| formula | symmetry | measured | theory | atomic volume [Å^3/atom] |
|---|---|---|---|---|
| TaWC2 | R-3m | - | PBE | 10.7 |
| TiO2-II | Pbcn | TiO2 (P42/mnm): volume = 10.41 Å³/atom (diffraction) | PBE | 10.5 |